DFT results

Q: What does r2SCAN+U+rVV10 give for CoSr2O3F (Fmm2)?
A: The largest atomic magnetic moment is 2.86 μ_B, the Js is 0.00 T and the min(E_non-FM) − EFM is -151 meV per magnetic atom.
As measured, CoSr2O3F (alloy, I4/mmm) has an ordered moment of 3.18 μB (for Co, 3 K, neutron powder diffraction).